We ran r²SCAN+rVV10 on titanium(II) sulfide (TiS) (space group P63/mmc, no. 194) and found that its transport spin polarization (negative if minority spins dominate) is 0.00 %, its RMS Fermi velocity v_F,rms is 2.84 10⁵ m/s, its smallest principal plasma frequency is 3.11 eV, its resistivity × mean free path (ρλ) is 15.3 10⁻¹⁶ Ω m², its ρ × λ (best axis) is 14.8 10⁻¹⁶ Ω m² and its resistivity times electron mean free path along the axis where the product is largest is 16.4 10⁻¹⁶ Ω m².
When the silver magnesium aluminum telluride AgMg2AlTe4 (space group Pmn21, no. 31) is calculated with DFT (r2SCAN), the crystal density is 4.46 g cm⁻³ and the E_coh per atom is 3.11 eV/atom.
When the lithium rhenium oxide Li4ReO5 (space group I4/m, no. 87) is calculated with r²SCAN, for the best-conducting or the mean polarisation, the interband onset energy (interband ε₂ = 1, best-conducting or average polarisation) is 0.87 eV and the energy of the lowest-lying plasmon mode for the most conducting or the mean polarization is 1.85 eV.
We ran an independent-particle absorption spectrum (r²SCAN, shifted to HSE06's gap) on LiBiSiO4 (space group Pnma, no. 62) and found that its calculated optical absorption edge minus bandgap is 0.44 eV, its birefringence at 589 nm is 0.056 and its index of refraction n for 589 nm light is 2.00.
We ran DFT (r2SCAN) on B2CS (space group I-42d, no. 122) and found that its compression modulus is 220 GPa.
We ran Boltzmann equation in r²SCAN, with Ga's mass set to 26 on MgGa2SiN4 (space group Pmn21, no. 31) (temperature: 300, grain: 20, mass of: Ga, mass: 26.0) and found that its orientation-averaged phonon thermal conductivity at 300 K from the Boltzmann transport equation using r²SCAN and a modified mass for one element is 99.76 W/m-K, its maximum directional κ_L at 300 K from the r2SCAN phonon Boltzmann transport equation with one element's mass modified is 104.68 W/m-K, its lattice thermal conductivity along the least conductive direction at 300 K (BTE, r2SCAN, one element's atomic mass modified) is 97.05 W/m-K, its κ_lat anisotropy ratio (max/min) at 300 K from the r2SCAN phonon BTE with mass substitution on a single element is 1.08, its isotopically pure average lattice thermal conductivity at 300 K (r2SCAN, BTE, one element's mass changed) is 104.77 W/m-K and its mean phonon Γ/ω at 300 K (r2SCAN BTE, atomic mass of one species altered) is 0.32 %.
When MgNiP2O7 (space group C2, no. 5) is calculated with r²SCAN+U, with HSE06's ε∞, the largest squared coupling factor of the longitudinal thickness mode is 0.3 %, the maximum piezoelectric voltage constant g_33 is 33.4 mV m/N, the max. harvester FoM e31,f²/ε is 2.9 GPa and the k²_max (thickness-shear mode) is 2.2 %.
When the scandium gallium oxide Sc3GaO6 (space group Cmc21, no. 36) is calculated with DFT (r2SCAN), the average volume per atom is 11 Å³/atom.
When GaAl7N8 (space group Cm) is calculated with Boltzmann equation in r²SCAN, the max/min LTC anisotropy at 300 K (DFT-r2SCAN + BTE) is 1.18, the smallest principal value of the lattice thermal conductivity tensor at 300 K from the Boltzmann transport equation with r²SCAN is 124.81 W/m-K, the average relative linewidth ⟨Γ/ω⟩ at 300 K from the r2SCAN phonon Boltzmann equation is 0.20 % and the average lattice thermal conductivity at 300 K (r2SCAN) is 139.12 W/m-K.
When the magnesium cadmium selenide MgCd2Se3 (space group Imm2, no. 44) is calculated with Boltzmann equation in r²SCAN+rVV10, the wave-like tunneling fraction of the lattice thermal conductivity at 300 K from the Boltzmann transport equation with r2SCAN is 1.63 %, the max/min LTC anisotropy at 300 K (DFT-r2SCAN + BTE) is 1.35, the lattice thermal conductivity along the least conductive direction at 300 K (dispersion-corrected r2SCAN) is 4.18 W/m-K, the average relative linewidth ⟨Γ/ω⟩ at 300 K from the r2SCAN phonon Boltzmann equation is 1.76 % and the BTE-calculated mean phonon thermal conductivity κ_ph at 300 K using the r²SCAN functional is 4.94 W/m-K.
When the sodium tantalum nitride NaTaN2 (space group R-3m, no. 166) is calculated with r²SCAN with the gap of HSE06, with independent particles, the extinction coefficient κ of the film at a wavelength of 532 nm is 0.00 and the film n at 532 nm is 3.02.
We ran DFT (r2SCAN) on Ba3Nb6Si4O26 (space group P-62m) and found that its average volume per atom is 14 Å³/atom. Experiment gives it a volume of 14.19 Å³/atom (diffraction).
When the (110) surface of Pb3Cu6ZnFe2S12 (space group I-4) is calculated with DFT (r2SCAN), the E_surf is 0.4 J m-2.
We ran DFT (r2SCAN) on a (100)-oriented surface of scandium silicide Sc2Si3 (space group Fdd2, no. 43) and found that its E_surf is 1.1 J m-2.
We ran r²SCAN+rVV10 on Sr(SH)Br (space group P63mc, no. 186) and found that its crystal density is 2.94 g cm⁻³, its E_hull (compound itself excluded from the hull) is 58 meV per atom and its E_coh per atom is 3.75 eV/atom.
We ran DFT (r2SCAN) on LiBa2Fe2N3 (space group C2/c) and found that its compression modulus is 69 GPa.